At the r²SCAN level, HgAl4O7 in C2/c shows a r²SCAN energy gap without spin-orbit interaction of 2.74 eV.
According to r²SCAN, BiCdInCl6 (bismuth cadmium indium chloride) in P-31c, No. 163 has a r²SCAN energy gap without spin-orbit interaction of 3.07 eV.
At the r²SCAN level, BaHgO2 (barium mercury oxide) in P6_322, No. 182 shows a r²SCAN energy gap without spin-orbit interaction of 2.82 eV.
According to r²SCAN, LiAcCl4 (lithium actinium chloride) in I4_1/a, No. 88 has a r²SCAN energy gap without spin-orbit interaction of 6.08 eV.
At the r²SCAN level, C15H14N2 in Fdd2, No. 43 shows a r²SCAN energy gap without spin-orbit interaction of 2.24 eV.
According to r²SCAN, HgAl2Te3Se in P1, No. 1 has a r²SCAN energy gap without spin-orbit interaction of 1.57 eV.
According to r²SCAN, CuInSb2Se5 in Cmc21 has a r²SCAN energy gap without spin-orbit interaction of 0.46 eV.
At the r²SCAN level, Y2SeS2 in Immm, No. 71 shows a r²SCAN energy gap without spin-orbit interaction of 2.19 eV.
At the r²SCAN level, C32H28N10O4S2 in P-1, No. 2 shows a r²SCAN energy gap without spin-orbit interaction of 2.07 eV.
At the r²SCAN level, Hg3GeO2F6 in P-3m1, No. 164 shows a r²SCAN energy gap without spin-orbit interaction of 2.40 eV.
At the r²SCAN level, C4H8Br4Si in P-42_1c, No. 114 shows a r²SCAN energy gap without spin-orbit interaction of 4.56 eV.
Experiment gives CuP2 (P21/c) a band gap of 1.55 eV (optical absorption edge at room temperature). At the r²SCAN level, copper diphosphide (CuP2) in P2_1/c, No. 14 shows a r²SCAN energy gap without spin-orbit interaction of 1.00 eV.